Compound	Symmetry	System	Method	Remark	Result	lab value
orthorhombic AgF10Mn3	Fddd	-	PBE+U	-	ΔEf -2.6 eV atom⁻¹	-
GaInSb2	P3m1	-	DFT (LDA)	-	crystal density 5.805 g cm⁻³; mean distance to the closest neighbouring atom 2.685 angstrom; lattice parameter a 4.412 angstrom; c-axis lattice parameter 14.53 angstrom; average nearest-neighbor distance at the 4-coordinate Sb site 2.711 angstrom	-
tetragonal Ba3O9Pb2Zr	P4/mmm	-	DFT-PBE	doubtful: it includes the strain energy of another functional's geometry	ΔEf -2.2 eV atom⁻¹	-
cubic AuLi3O	Pm-3m	-	SCAN	-	calculated lowest direct bandgap 1.571 eV	-
SnSi3C4	P-43m	-3.6% uniaxial strain along [111]	HSE06@PBE	-	calculated lowest direct bandgap 2.336 eV	-
tetragonal F6KRbZn2	P4/mmm	-	SevenNet-l3i5 (machine-learned potential)	-	lowest ω_opt(Γ) (< 0 if imaginary) 88.64 cm-1	-
trigonal Al2AsInSb2	P3m1	-	PBEsol+D3(BJ)	doubtful: the gap is so narrow that the bands may be inverted	directionally averaged hole effective mass (harmonic mean) 0.086 m_e	-
tetragonal lutetium tantalate (LuTaO4)	P-4m2	-	DFT (r2SCAN)	-	average volume per atom 11 A^3/atom	LuTaO4 (P2/c): volume 11.92 Å³/atom (diffraction)
GaAlAsBi	I212121	-	PET-OMAD-S (machine-learned potential)	without LO-TO splitting	highest phonon wavenumber at q = 0 (without LO–TO splitting) 333 cm-1	-
rhombohedral AuIn4Sb5	R3m	-	DFT-PBE	-	average volume per atom 35 A^3/atom	-
tetragonal cadmium diarsenide (CdAs2)	I4_122	-1% biaxial strain in the (001) plane	DFT-PBEsol	-	average volume per atom 24 A^3/atom	-
MgGa2GeN4	I-4	-1.5% biaxial strain in the (110) plane	PBE0@PBE	-	calculated band gap Eg 4.0 eV	-